DFT results

Formula; Space group; System; expt.; Method; Remark; Result
Al₃PAs₂; P3m1, trigonal; -; -; revPBE+D3(BJ); -; electron effective mass 0.32 m_e
magnesium silicon nitride; R3̄m, rhombohedral; -; -; MACE-MPA-0 (machine-learned potential); -; energy relative to the Pna21 structure 287.9 meV/atom
ScTaC2; Fd-3m; -; -; r²SCAN; doubtful: it includes the strain energy of another functional's geometry; formation energy -0.89 eV/atom
ordered Sn₁.₅Si₁.₅Ge₂C; Pmm2, orthorhombic; -1% biaxial strain in the (100) plane; -; r²SCAN; -; "density of states within about 0.4 eV of the Fermi level 0.102 states/eV per atom; energy relative to the unstrained cell 2.161 meV/atom; mean in-plane stress, positive in tension -1.635 GPa"
Li₂AgF₃; P6₃/mcm, hexagonal; -; -; WC; -; formation energy -2.31 eV/atom
PtSe2; -; sheet, +2.4% biaxial strain in its plane; -; GFN1-xTB (tight binding); -; "energy relative to the unstrained cell 9.910 meV/atom; mean in-plane stress, positive in tension 1.604 N/m"
D8m pentatungsten trisilicide; -; -; band gap = 0 eV (a metal, no gap); PBEsol; -; calculated band gap 0.00 eV
Nb7MoN8; Pmm2; +1.6% biaxial strain in the (010) plane; -; r²SCAN; -; volume 10.8 Å³/atom
Ta₂TiC₃; P3̄m1, trigonal; -0.75% biaxial strain in the (11-20) plane; -; PBE; -; strain normal to the (11-20) plane 0.441 %
ordered CdS₀.₅Se₀.₂₅Te₀.₂₅; Cm, monoclinic; -1.5% uniaxial strain along [010]; -; PBEsol; -; volume 27.7 Å³/atom
Ge₃Si₂C; Imm2, orthorhombic; +3% uniaxial strain along [001]; -; GFN1-xTB (tight binding); -; "density of states within about 0.2 eV of the Fermi level 0.035 states/eV per atom; energy relative to the unstrained cell 4.845 meV/atom; uniaxial stress, positive in tension 2.760 GPa"
WGe₂SiO₈; Cmm2, orthorhombic; -; -; r²SCAN; -; volume 9.5 Å³/atom
cubic strontium tin oxide; Pm3̄m, cubic; -; -; PBEsol; -; "lowest optical phonon at the zone centre (negative if imaginary) 60.69 cm⁻¹; mean electronic relative permittivity 4.304; long-wavelength refractive index (mean over directions) 2.075; birefringence (extraordinary less ordinary index) 0.000"
In₄NP₂As; Amm2, orthorhombic; at 8 GPa; -; PET-OMAD-S (machine-learned potential); -; volume 21.3 Å³/atom
ordered CdS₀.₅Se₀.₅; P3m1, trigonal; +3% biaxial strain in the (11-20) plane; -; PBE; without LO-TO splitting; highest zone-center phonon 232 cm-1
ZnTe; P63mc; -; ZnTe (F-43m): band gap = 2.26 eV (bulk); PBEsol; -; calculated band gap 1.29 eV
AgZnSi; P6̄m2, hexagonal; -; -; optB88-vdW; -; volume 17.3 Å³/atom
HfSi₃O₈; C2/m, monoclinic; on the lattice of GeSi3O8; -; r²SCAN; -; calculated smallest direct gap 4.329 eV
YInAlN₃; P3m1, trigonal; -; -; PET-OMAD-S (machine-learned potential); -; volume 11.7 Å³/atom
Ba₄ScSbTa₂O₁₂; P4/mmm, tetragonal; +1% uniaxial strain along [110]; -; r²SCAN; -; density of states within about 0.4 eV of the Fermi level 0.127 states/eV per atom
MgSnZn₂O₄; P4̄2m, tetragonal; -1.6% uniaxial strain along [001]; -; PBE; doubtful; hole mass (harmonic mean over directions) 1.686 m_e
ReMn₂Cu₃Al₆; C2/m, monoclinic; +1.5% uniaxial strain along [001]; -; PET-OMat-S (machine-learned potential); -; volume 13.6 Å³/atom
ordered CsPbCl₁.₅Br₁.₅; P4̄m2, tetragonal; +1% biaxial strain in the (001) plane; unstrained CsPbCl1.5Br1.5 (alloy, Pnma): band gap = 2.72 eV; HSE06; -; calculated band gap 2.76 eV
PdCo₃GeSi₃; Pm, monoclinic; -; -; PBEsol; -; formation energy -0.54 eV/atom
PbSrNb₂O₆; P4/mmm, tetragonal; -; -; PET-OMAD-S (machine-learned potential); -; volume 13.1 Å³/atom
BaCO3; P63/mmc; -; -; PBE+D4; doubtful: it includes the strain energy of another functional's geometry; energy relative to the Pnma structure 95.00 meV/atom
NaBaBi; P-62m; +2.25% biaxial strain in the (0001) plane; -; HSE06@PBE; -; calculated smallest direct gap 0.738 eV
zinc selenate; P2/c, monoclinic; -; ZnSeO4 (phase not stated): formation enthalpy = -664.73 kJ/mol (298.15 K, solution calorimetry); PBE; -; formation energy -0.73 eV/atom
Zr3Ti3C2N4; Cm; +2% uniaxial strain along [010]; -; PBEsol; -; "density of states within about 0.4 eV of the Fermi level 0.337 states/eV per atom; energy relative to the unstrained cell 5.453 meV/atom; uniaxial stress, positive in tension 8.099 GPa"
B11 ZrAg; P4/nmm, tetragonal; -; -; PBEsol; -; formation energy -0.16 eV/atom
titanium(IV) oxide; Fd3̄m, cubic; +1.2% biaxial strain in the (001) plane; -; PBE+U; -; "energy relative to the unstrained cell 1.245 meV/atom; mean in-plane stress, positive in tension 0.652 GPa"
WSeTe; -; sheet, on the lattice of TiSeTe; -; HSE06; -; calculated band gap 1.13 eV